Simulation summary

compound; symmetry; system; theory; remark; result; experimental value
ScBiSSeTe; -; neutral Te_{S} (next to 2 Bi and 4 Sc) in a sheet, 20-atom cell, μi = μi(pure element); LDA; -; formation energy 1.29 eV; -
pentatantalum trisilicide; Fmmm, orthorhombic; neutral V_{Ta} (4-fold site), 32 atoms per supercell; r²SCAN; -; "mean outward displacement of first-shell atoms from the defect site -0.195 Å; largest atomic shift in the host crystal 0.197 Å"; -
CaCd₂P₂; P3̄m1, trigonal; (112̄0) slab, 4.3-Å-thick slab; r²SCAN; -; ionization potential 4.80 eV; -
ScInYGaN4; P2/m; neutral In-on-Sc antisite, 32-atom cell, from the pure elements; PET-OMat-S (machine-learned potential); -; formation energy 4.19 eV; -
Ta₂PdS₆; C2/m, monoclinic; 2D sheet, number of layers: 2; vdW-DF-cx; -; D(E) averaged from about 0.2 eV below to about 0.2 eV above EF 0.154 states/eV per atom; -
gold; -; (001) slab, 6.2-Å-thick slab; revPBE+D3(BJ); -; surface energy 1.95 J m-2; Au (Fm-3m): mean surface energy 1.39 J/m² (at the melting point)
CdZn₃S₃Se; R3m, rhombohedral; -; MACE-MPA-0 (machine-learned potential); -; "G_VRH 25.85 GPa; Young's modulus (Voigt–Reuss–Hill average) 67.92 GPa; elastic tensor component C11 102.0 GPa; elastic tensor component C12 44.56 GPa; elastic tensor component C13 35.94 GPa; elastic tensor component C33 110.2 GPa"; -
ordered Mg₀.₂₅Zn₀.₇₅O; P3m1, trigonal; neutral V_{O} (site 4 of 8), 48 atoms per supercell; r²SCAN; -; "calculated largest energy gap near the Fermi level 0.953 eV; calculated E_gap (HOMO-LUMO) 0.953 eV"; Mg0.25Zn0.75O (alloy, P63mc): band gap 3.83 eV (film, optical absorption)
W3GeSi5; Cm; Al substituting for Si (site 1 of 5), 1 in 15; PBE; -; D(E) averaged from about 0.4 eV below to about 0.4 eV above EF 0.179 states/eV per atom; -
manganese(II) phosphide; C2/m, monoclinic; -; LDA; -; "D(E) averaged from about 0.4 eV below to about 0.4 eV above EF 1.008 states/eV per atom; spin polarization around the Fermi energy -10.48 %; maximum spin magnetic moment on a single atom 2.587 μ_B"; -
CdCl2; R-3m; sheet, 2 layers; PBE0@PBE; -; ionization potential 9.34 eV; -
GaAlN2; P3m1; neutral Al vacancy, 36-atom cell, from the pure elements; PBE; doubtful: it includes the strain energy of another functional's geometry; formation energy 9.15 eV; -
D019 MoCo3; P63/mmc; (0001) surface, 8.2 Å film; r²SCAN; doubtful; magnetic moment 0.58 μB per atom; -
zinc germanium nitride; R3m, rhombohedral; -; PBEsol; -; "a-axis length 3.183 Å; c-axis lattice parameter 15.76 Å; density ρ 5.982 g/cm^3; nearest-neighbor distance averaged over all atoms 1.873 Å; closest atom–atom distance 1.780 Å"; -
Cs₂MgCdBr₆; P3̄m1, trigonal; (101̄0) slab, 19.7-Å-thick slab; r²SCAN; -; surface energy 0.10 J m-2; -
Zr₄C₃N; Pm3̄m, cubic; -; PBE; -; E_form -1.17 eV atom⁻¹; -